Simulation summary

We ran DFT-HSE06 on FeAsO$_{4}$ [No. 5] (in the FePO$_{4}$ lattice) and found that its largest on-site spin moment is 4.164 μ_B. In the lab, unstrained FeAsO4 (P21/c) shows an ordered moment of 4.01 μB (for Fe, 4.2 K, time-of-flight neutron powder diffraction). When BaMnSb$_{2}$O$_{8}$ [No. 12] (++− spin pattern) is calculated with DFT-r2SCAN, the largest on-site spin moment is 2.790 μ_B and the energy relative to the ferromagnetically initialized state is -4.882 meV per Mn atom. When BaNiO2 [P3121] (spins 120° order) is calculated with DFT-PBEsol (remark: doubtful), the largest on-site spin moment is 1.015 μ_B and the energy relative to the FM-initialized state is 17.95 meV per Ni atom. When CuRhF$_{6}$ [No. 163] is calculated with DFT-PBEsol, the largest on-site spin moment is 0.740 μ_B.